Computed values

Task: estimate the PBE0 result for chernovite (YAsO4).
Answer: V/N 13.1 A^3/atom
When it is measured, the volume is 12.40 Å³/atom (diffraction).

Task: estimate the r2SCAN result for B2 ZrCo.
Answer: length of lattice vector a 3.210 Å
In the lab, it shows a = 3.194 Å (diffraction).

Q: What does HSE06 give for wolframite-type FeWO4?
A: The ΔHf is -2.01 eV/atom.
Experimentally, it has a formation enthalpy of -274.1 kcal/mol (298 K).

Q: What does optB86b-vdW give for Zn2Mo3O8 (P63mc, #186)?
A: The length of lattice vector a is 5.779 Å and the unit cell dimension c is 9.953 Å.
Measurements on it find a = 5.782, c = 9.934 Å (293 K, diffraction).